Within PBEsol+DMFT, PdS2Cl6 [P-1] (at 2 GPa) is found to have a long-time d-shell moment in the paramagnet (maximum over sites) of 0.000 μ_B and a largest equal-time local magnetic moment of any d shell of 0.812 μ_B.
Within DFT-PBEsol, intermetallic SrMgPdZn [R3m, No. 160] (remark: without LO-TO splitting) is found to have a highest-frequency Γ mode without LO–TO splitting of 301 cm-1.
the lanthanum zinc silicide LaZnSi [P63/mmc, No. 194] was studied in DFT-r2SCAN, where its ρ_calc equals 5.708 g/cm^3, its nearest-neighbor distance averaged over all atoms equals 2.711 Å, its a-axis length equals 4.200 Å, its lattice constant c equals 8.850 Å and its mean La-site bond distance (CN = 12) equals 3.283 Å.
Within DFT-r2SCAN, PdSe2F [C2221, No. 20] is found to have a heat of formation of -0.6 eV per atom.
Y2S2Se [Immm, No. 71] was studied in DFT-PBEsol (remark: without LO-TO splitting), where its highest-frequency Γ mode without LO–TO splitting equals 305 cm-1.
Within TASK, intermetallic MgLaScCd [F-43m, No. 216] is found to have a density of states within about 0.2 eV of the Fermi energy of 0.929 states/eV per atom and an average Fermi velocity of 2.963 10⁵ m/s.
Within DFT-PBEsol, intermetallic WRuAl2 [Cmcm, No. 63] is found to have a cell volume per atom of 14 Å³/atom.
the calcium zirconium nitride CaZrN2 [R-3m, No. 166] (biaxial ε_∥ = -0.5%, (0001) plane) was studied in DFT-PBEsol, where its cell volume per atom equals 13 Å³/atom.
SO3 [P21/c, No. 14] (biaxial ε_∥ = +2.25%, (001) plane) was studied in SevenNet-l3i5+D3(BJ) (machine-learned potential) (remark: without LO-TO splitting), where its highest-frequency Γ mode without LO–TO splitting equals 1429 cm-1.
Within DFT-HSE06, the yttrium silicide YSi2 [P6/mmm, No. 191] (uniaxial strain ∥ [1-100]: +2.4%) (remark: doubtful) is found to have an energy relative to the unstrained structure of -7.233 meV atom⁻¹.
Within DFT-r2SCAN, the strontium yttrium copper sulfide SrYCuS3 [Cmcm, No. 63] is found to have an average electron effective mass of 0.65 m0.
LaNiCuSi [P63mc] was studied in WC, where its density of states within about 0.2 eV of the Fermi energy equals 0.663 states/eV per atom.
Experimentally, Ta2Ca2O7 (Fd-3m) at ambient pressure has a volume of 12.67 Å³/atom (diffraction). Within LAK, pyrochlore Ta2Ca2O7 (pressurized to 5 GPa) is found to have a cell volume per atom of 13 Å³/atom.
Within DFT-r2SCAN, the lutetium palladium arsenide LuPdAs [Pnma, No. 62] is found to have a ρ_calc of 10.77 g/cm^3, a nearest-neighbor distance averaged over all atoms of 2.664 Å, an a-axis length of 6.931 Å, a lattice constant b of 4.029 Å, a lattice constant c of 7.871 Å and a mean Lu-site bond distance (CN = 11) of 3.024 Å.
intermetallic MoAl [Cmcm, No. 63] was studied in PET-MAD-S 1.6 (machine-learned potential), where its lowest Γ-point phonon frequency excluding acoustic modes (imaginary reported as negative) equals -71.74 cm-1.
Within r2SCAN+D4, the bismuth gallium oxide BiGaO3 [Pcca, No. 54] (uniaxial strain ∥ [001]: -2.4%) (remark: without LO-TO splitting) is found to have a highest-frequency Γ mode without LO–TO splitting of 747 cm-1.